Simulation summary

[r²SCAN+rVV10] Tb₂FeC₄ (Ibam) (remark: 4f moments left out): largest atomic moment = 0.59 μB, magnetisation = 0.00 T, size of the spin polarisation at Fermi level = 0.00 %, lead of parallel spins over the best other order = -152 meV per magnetic atom
[DFT-HSE06] YPtSb (F-43m): theoretical band gap = 0.87 eV; vs lab value: band gap 0.16 eV (high-temperature resistivity)
[an optimally tuned hybrid (PBE-based)] Mg₂CdWO₆ (P2₁): tuned share of exact exchange at short range = 23.6 %, spread of the Wannier function that it's tuned on = 1.62 Å²
[DFT-r2SCAN] SrRh₆Ge₄ (P-6m2): mean surface energy of the equilibrium shape = 1.63 J/m², share of the equilibrium shape on its main form of face = 47 %, flatness of the equilibrium shape = 1.049, elongation of the equilibrium shape = 1, sphericity of the equilibrium shape = 0.96, formation energy of a 5 nm particle = -0.481 eV per atom